At the DFT-PBE level, BaY2ZnO5 in Pnma, #62 shows an E_f of -2.9 eV atom⁻¹.

At the PBE+D3 level, 211 MAX phase V2AlC shows a cell length a of 2.868 Å and a c of 12.984 Å. When V2AlC (P63/mmc) is measured, a = 2.91, c = 13.1 Å (MAX phase, single crystal).

According to B3LYP, chalcopyrite MgSiP2 in I-42d, #122 (using the r²SCAN-relaxed structure) has a theoretical E_gap of 2.6 eV. When MgSiP2 (I-42d) is measured, the band gap is 2.2 eV.

According to BLYP, L12 TaRh3 has a net magnetization of 0.0 Bohr magnetons per atom.